Calculated properties

Q: What does PET-MAD-S 1.6 (machine-learned potential) give for TiW4Ru5 [P4/mmm] (+2.4% biaxial strain in the (001) plane)?
A: The volume is 15 Å³ per atom.

Task: estimate the PET-OMAD-S+D3(BJ) (machine-learned potential) result for GaAl6PAs6 [Imm2].
Answer: volume 22 Å³ per atom

Q: What does GFN1-xTB (tight binding) give for Ti2S3Se [P3m1] (remark: doubtful: it relaxed to a cell whose proportions differ from the given one's by over 8%)?
A: The volume is 18 Å³ per atom.

Q: What does r²SCAN+rVV10 give for PtMoS2Te2 [P3m1]?
A: The volume is 22 Å³ per atom.

Task: estimate the DFT-PBEsol result for Hg3Bi2 [P-3m1].
Answer: volume 29 Å³ per atom

Task: estimate the DFT-r2SCAN result for SnSiO4 [P21/c] (-1.2% biaxial strain in the (001) plane).
Answer: volume 10 Å³ per atom

Task: estimate the DFT-PBEsol result for RuNiSi4 [P4/mmm].
Answer: volume 14 Å³ per atom

Experiment gives VH2 (Fm-3m) a volume of 6.49 Å³/atom (diffraction).
Q: What does DFT-r2SCAN give for gamma-VH2 [Fm-3m]?
A: The volume is 6 Å³ per atom.

Task: estimate the DFT-PBE result for YSeH [P-6m2] (+1.5% biaxial strain in the (0001) plane).
Answer: volume 17 Å³ per atom

Measurements on unstrained MoN (P63mc) find a volume of 10.01 Å³/atom (diffraction).
Task: estimate the DFT-r2SCAN result for molybdenum mononitride (MoN) [P63/mmc] (-1.6% biaxial strain in the (0001) plane).
Answer: volume 10 Å³ per atom

Q: What does DFT-PBEsol give for Si3C2Ge [P3m1] (at 8 GPa)?
A: The volume is 12 Å³ per atom.

Task: estimate the DFT-PBEsol result for KLaHfTiO6 [Pmm2] (+1.2% biaxial strain in the (100) plane).
Answer: volume 13 Å³ per atom

Q: What does CHGNet 0.3.0 (machine-learned potential) give for Fe5Co4Pd [P4/mmm] (+2% biaxial strain in the (001) plane)?
A: The volume is 12 Å³ per atom.

In the lab, unstrained KTaO3 (Pm-3m) shows a volume of 12.69 Å³/atom (298 K, diffraction).
Task: estimate the MACE-MPA-0+D3(BJ) (machine-learned potential) result for potassium metatantalate (KTaO3) [Pm-3m] (-1.5% uniaxial strain along [110]).
Answer: volume 13 Å³ per atom

Q: What does DFT-r2SCAN give for TiNiSi4 [Amm2] (at 2.5 GPa)?
A: The volume is 13 Å³ per atom.

Q: What does DFT (LDA) give for Ti4Co7Ge6 [Im-3m]?
A: The volume is 12 Å³ per atom.

Task: estimate the MACE-MPA-0 (machine-learned potential) result for Ti2SiGeN4O2 [P1] (-1% biaxial strain in the (001) plane).
Answer: volume 15 Å³ per atom

Task: estimate the PET-OMAD-S (machine-learned potential) result for Li6In5Al [P3m1].
Answer: volume 19 Å³ per atom

Task: estimate the DFT (LDA) result for Al4AsSb3 [Cmmm] (at 6 GPa).
Answer: volume 19 Å³ per atom

Q: What does DFT (LDA) give for Al3NPAs [P3m1] (-0.8% biaxial strain in the (0001) plane)?
A: The volume is 17 Å³ per atom.

Experiment gives Ta4GaTe4Se4 (F-43m) a volume of 24.51 Å³/atom (295 K, diffraction).
Q: What does DFT-r2SCAN give for Ta4GaTe4Se4 [F-43m]?
A: The volume is 25 Å³ per atom.

Q: What does CHGNet 0.3.0 (machine-learned potential) give for NbMo [Cmmm]?
A: The volume is 17 Å³ per atom.

Task: estimate the SevenNet-l3i5 (machine-learned potential) result for InGaScAlO6 [R3].
Answer: volume 11 Å³ per atom

Q: What does SevenNet-0+D3(BJ) (machine-learned potential) give for Hf2ZrS6 [R-3]?
A: The volume is 22 Å³ per atom.

Task: estimate the PBE+D3(BJ) result for In4P2AsSb [Pm].
Answer: volume 28 Å³ per atom

In experiments on MnTiO3 (R-3), the volume is 10.89 Å³/atom (diffraction).
Task: estimate the DFT-PBEsol result for pyrophanite (manganese metatitanate) [R-3].
Answer: volume 11 Å³ per atom

Task: estimate the PET-OMAD-S (machine-learned potential) result for In4Al2As5Sb [Cm].
Answer: volume 27 Å³ per atom

As measured, LaCu2 (P6/mmm) has a volume of 20.81 Å³/atom (diffraction).
Q: What does DFT-PBE give for LaCu2 [P6/mmm]?
A: The volume is 21 Å³ per atom.

Task: estimate the DFT-PBEsol result for CdZnO2 [P3m1].
Answer: volume 14 Å³ per atom

Q: What does DFT (LDA) give for WMoS4 [P-6m2]?
A: The volume is 17 Å³ per atom.

Experimentally, CdCl2 (R-3m) has a volume of 24.94 Å³/atom (diffraction).
Task: estimate the PBE+D3(BJ) result for CdCl2 [R-3m].
Answer: volume 25 Å³ per atom

Task: estimate the GFN1-xTB (tight binding) result for Al8P7Sb [R3m].
Answer: volume 22 Å³ per atom